La3FeRu2Co6 (C2/m) / HSE12 / calculated Eg 0.00 eV
SiO₂ (C2, No. 5), (010) biaxial strain, ε = -0.8% / r²SCAN / calculated Eg^dir 6.435 eV [expt.: unstrained SiO2 (P42/mnm): optical gap = 8.75 eV (single crystal, 290 K, optical absorption threshold)]
LaYO₃ (P-3m1, No. 164) / PET-MAD-S 1.6 (machine-learned potential) / V/N 14.9 Å3/atom
CsRb₂Cl₃ (P-3m1, No. 164) / LDA (remark: without LO-TO splitting) / ω_max(Γ) 165 cm^-1
Ir₃Zn (P4/mmm, No. 123) / vdW-DF-cx / softest optical mode frequency at q = 0 (negative if unstable) 104.1 cm^-1
Mn₂Pt₃ (I4/mmm, No. 139) / PBEsol+SOC (remark: not the ground state) / DOS near EF (about ±0.2 eV) 0.844 states/eV per atom / largest on-site spin moment 3.556 Bohr magnetons / magnitude of the largest atomic orbital magnetic moment 0.045 Bohr magnetons
TiVTa₂C₄ (P2/m, No. 10) / PBEsol / softest optical mode frequency at q = 0 (negative if unstable) 113.4 cm^-1 / electron-phonon coupling constant λ 0.673 / mean free path of electrons at 300 K 3.966 nm
Ca₆Se₃Te₂S (C2/m, No. 12) / PBEsol / V/N 26.7 Å3/atom
Sc₂AsSe (P6₃/mmc, No. 194) / r²SCAN / calculated Eg 0.00 eV
ZnAlAsS (R3m, No. 160) / PET-OMat-S (machine-learned potential) / softest optical mode frequency at q = 0 (negative if unstable) 69.43 cm^-1
B2 RhAl, (110) biaxial strain, ε = -3% / r²SCAN+rVV10 / DOS near EF (about ±0.2 eV) 0.266 states/eV per atom / ⟨vF⟩ 5.647 10⁵ m/s / strain energy 35.30 meV per atom / half-trace of the in-plane stress tensor (compression negative) -15.13 GPa
ScHfCu₄ (P4/mmm, No. 123) / PET-MAD-S 1.6 (machine-learned potential) / softest optical mode frequency at q = 0 (negative if unstable) 76.13 cm^-1
Hf₂MnIr (I4/mmm, No. 139) / PBEsol / V/N 16.1 Å3/atom
ZnSiN₂ (R-3m, No. 166) / rMS-RPBEl / calculated Eg 2.48 eV
NiGeO₃ (R-3, No. 148) / HSE06 (remark: without LO-TO splitting) / ω_max(Γ) 718 cm^-1
TiZn₂Sb (P4/mmm, No. 123) / LDA / DOS near EF (about ±0.2 eV) 0.697 states/eV per atom